[GFN1-xTB (tight binding)] beta-Sn, biaxial ε∥ = -2%, (001) plane: mean atomic volume = 21.4 Å³ per atom; vs measured: unstrained Sn (I41/amd): volume = 27.06 Å³/atom (298 K, diffraction)
[r²SCAN] NbScBa2O6 (Pmm2), biaxial ε∥ = +2.4%, (010) plane: mean atomic volume = 14.6 Å³ per atom
[GGA-PBEsol] AlYO3 (R32): mean atomic volume = 11.3 Å³ per atom; vs measured: AlYO3 (P63/mmc): volume = 12.34 Å³/atom (diffraction)
[GGA-PBEsol] WTa3C4 (R-3m), [0001] axis strained uniaxially by +2%: mean atomic volume = 10.9 Å³ per atom
[GGA-PBEsol] NbFePb2O6 (P4/mmm), biaxial ε∥ = -0.8%, (001) plane (remark: doubtful): mean atomic volume = 12.3 Å³ per atom
[GGA-PBEsol] In2AsSb (P-4m2): mean atomic volume = 31.4 Å³ per atom
[r²SCAN] antifluorite Rb2Te: mean atomic volume = 52.2 Å³ per atom
[PBE+D3(BJ)] Sb4S3Te3 (C2/m), -1% biaxial strain in the (001) plane: mean atomic volume = 27.9 Å³ per atom
[SevenNet-l3i5 (machine-learned potential)] Heusler SnMnNi2 (Fm-3m): mean atomic volume = 13.8 Å³ per atom; vs measured: volume = 13.91 Å³/atom (diffraction)
[PET-OMat-S+D3(BJ) (machine-learned potential)] NiNaKF4 (I4mm), [110] axis strained uniaxially by -1%: mean atomic volume = 14.1 Å³ per atom
[SevenNet-0 (machine-learned potential)] ZnSr2N2 (I4/mmm): mean atomic volume = 19.5 Å³ per atom; vs measured: volume = 19.24 Å³/atom (diffraction)
[optB88-vdW] HgSnS2 (P-6m2): mean atomic volume = 31.4 Å³ per atom
[LAK] GaAl3N4 (P-43m): mean atomic volume = 10.8 Å³ per atom
[PBE+D3(BJ)] ZnCdSe2 (R3m): mean atomic volume = 25.4 Å³ per atom
[GGA-PBEsol] ZnInGaTe4 (C2), +1.5% biaxial strain in the (001) plane: mean atomic volume = 31.8 Å³ per atom
[LDA] CsCl-type CoBe: mean atomic volume = 8.1 Å³ per atom; vs measured: volume = 8.85 Å³/atom (diffraction)
[r²SCAN] Mg4CuP3 (P-6m2), 1 GPa: mean atomic volume = 18.4 Å³ per atom
[GGA-PBE] TiGe2 (Immm): mean atomic volume = 16.4 Å³ per atom; vs measured: TiGe2 (Fddd): volume = 15.97 Å³/atom (diffraction)
[PET-MAD-S 1.6 (machine-learned potential)] Ga3In2PSb4 (R3m), biaxial ε∥ = -3%, (10-10) plane: mean atomic volume = 28.5 Å³ per atom
[GGA-PBE] Al2ScLuO6 (P4/mmm): mean atomic volume = 9.8 Å³ per atom
[GGA-PBE] V6GeSi (Pm-3): mean atomic volume = 13.2 Å³ per atom
[GGA-PBE] CuO (P42/mmc): mean atomic volume = 11.3 Å³ per atom; vs measured: CuO (C2/c): volume = 10.13 Å³/atom (diffraction)
[PET-OMat-S (machine-learned potential)] GaInN2 (Cm), [100] axis strained uniaxially by +1.6%: mean atomic volume = 13.9 Å³ per atom
[AM05] ZnCdTe2 (P6_3mc): mean atomic volume = 31.9 Å³ per atom